First-principles data

Within vdW-DF3-opt2, monoclinic ZrO₂ (space group P2₁/c) is found to have a D_calc of 5.80 g cm⁻³ and a ΔE vs. competing phases of -358 meV per atom. Experiment gives it a density of 5.65 g/cm³ (monoclinic).

cubic LiMgHgCd (space group F4̄3m) was studied in r2SCAN, for the best-conducting or the mean polarisation (remark: above a zero of ε1 at 1.55 eV that is too damped to count), where its energy of the first plasmon for the polarisation of highest conductivity or averaged over polarisations equals 9.14 eV.

Within r2SCAN, tetragonal YCo₂BeSi (space group P4/mmm) is found to have a D_calc of 5.84 g cm⁻³, a ΔE vs. competing phases of 69 meV per atom, a cohesive energy E_c of 4.84 eV/atom and a density of states at the Fermi level of 0.44 per eV per atom.

Within r2SCAN, hexagonal SrZnSi (space group P6₃/mmc) is found to have a phonon-limited resistivity at 300 K along the most conductive direction (r2SCAN) of 56.45 μΩ·cm.

tetragonal YPt₂Si₂ (space group P4/nmm) was studied in r2SCAN, where its D_calc equals 10.38 g cm⁻³, its ΔE vs. competing phases equals -63 meV per atom, its cohesive energy E_c equals 6.12 eV/atom and its density of states at the Fermi level equals 0.43 per eV per atom.

Within r2SCAN, tetragonal Li₄BaCu₂ (space group P4/mmm) is found to have a ΔH_f of 0.08 eV/atom.

tetragonal BaZnGaSn₂ (space group I4mm) was studied in r2SCAN, where its ΔH_f equals -0.45 eV/atom.

Within r2SCAN, of the electrons alone, at long wavelengths, monoclinic WMoO₆ (space group Pc) is found to have a RI of 2.329 and a Δn of 0.349.

hexagonal KPbBi (space group P6̄m2) was studied in r2SCAN with spin-orbit coupling, where its average spin splitting at the Fermi level (r2SCAN) equals 125 meV.

Within PBEsol, from the optical spectrum, cubic Zr₂CdTe (space group Fm3̄m) (wavelength: 633, thickness: 10) is found to have a Drude plasma frequency of 4.20 eV.

Within BEEF-vdW against the same structure, cubic CaCd₃ (space group Pm3̄m) (compare: structure) is found to have a BEEF-vdW energy relative to the lower-energy structure reported in its trial of 15 meV per atom.

Within r2SCAN, monoclinic SrMgZn₄P₄ (space group C2/m) is found to have an electronic dielectric constant of 10.35, a frequency of the lowest Γ-point optical mode of 61 cm^-1, a highest zone-centre vibrational frequency including the LO shift of 355 cm^-1 and an average frequency of the IR-active modes of 84 cm^-1.

hexagonal Zr₃Ru₃SiP₂ (space group P6̄2m) was studied in r2SCAN, where its ΔH_f equals -1.19 eV/atom.

orthorhombic TiO(SO₄) (space group Pnma) was studied in HSE06, where its calculated E_g equals 4.92 eV.

Within r2SCAN+rVV10, monoclinic BaSnS₂ (space group P2₁/c) is found to have a ΔH_f of -1.49 eV/atom.

monoclinic ZnGaSiAs₃ (space group Cm) was studied in r2SCAN+rVV10, where its ΔH_f equals -0.31 eV/atom.

Within r2SCAN, from the optical spectrum, ZrBrClF (space group P21/m) is found to have a Drude plasma frequency of 2.59 eV.

Mg4Pt5ZnGe5 (space group I-4m2) was studied in r2SCAN, from the optical spectrum, where its Drude plasma frequency equals 6.49 eV.

cubic Sr₃BiBr₃ (space group Pm3̄m) was studied in HSE06, where its calculated E_g equals 2.18 eV.

Within r2SCAN+rVV10, KCl is found to have a D_calc of 2.04 g cm⁻³ and a cohesive energy E_c of 3.41 eV/atom. As measured, it has a density of 1.984 g/cm³ (cubic, specific gravity) and a cohesive energy of 3.35 eV per atom (NaCl structure).

Within r2SCAN with spin-orbit coupling, cubic PdSbI (space group P2₁3) is found to have an average spin splitting at the Fermi level (r2SCAN) of 45 meV.

Within r2SCAN, tetragonal ScTiNbO₆ (space group P4₂nm) is found to have a magnetic moment per atom of 0.00 μB/atom.

Within rev-vdW-DF2, vacancy-ordered double perovskite Rb2TeCl6 (space group Fm-3m) is found to have a mean atomic volume of 29.4 Å³ per atom. In the lab, it shows a volume of 29.77 Å³/atom (diffraction).

rhombohedral ScAl₃C₂O₂ (space group R3̄m) was studied in r2SCAN, where its magnetic moment per atom equals 0.00 μB/atom.

L12 Ni₃Sn was studied in PBE, from the Fermi surface, where its mean plasma frequency equals 1.56 eV.

orthorhombic Sr₃Hf₂(CN₂)₇ (space group C222₁) was studied in r2SCAN, where its magnetic moment per atom equals 0.00 μB/atom.

Ti2SiC (space group P63/mmc) was studied in phonons alone in PBEsol, at 300 K, where its electron MFP at 300 K equals 9.9 nm.

Within r2SCAN+rVV10, Gd2SnS2Br4 (space group P-3m1) is found to have a largest atom-resolved magnetic moment of 6.96 μ_B, a μ_0M of 0.00 T and a magnetic energy difference ΔE = E_other − E_FM (lowest-energy other order) of -1 meV per magnetic atom.

Within anisotropic Eliashberg theory in r2SCAN, orthorhombic Ba₂Sr₂Sn₃Si (space group Imm2) is found to have a Tc within anisotropic Migdal-Eliashberg theory at the r2SCAN level of 0.0 K.

cubic Rb₂NiCl₆ (space group Fm3̄m) (gap: G0W0) was studied in the Bethe-Salpeter equation (on r2SCAN's bands), where its BSE binding energy of the lowest singlet exciton equals 0.911 eV, its splitting between the lowest singlet exciton and the first bright exciton equals 864 meV and its E(S_1) − E(T_1) equals 286.6 meV.

rhombohedral Ag₂TaVO₆ (space group R3) was studied in DD-r2SCANH with spin-orbit coupling, where its excess of the smallest direct bandgap over the fundamental bandgap at the DD-r2SCANH level equals 0.15 eV.

Within PBEsol, tetragonal Li₂CuSi₂ (space group I4₁/amd) is found to have a mean atomic volume of 13.6 Å³ per atom.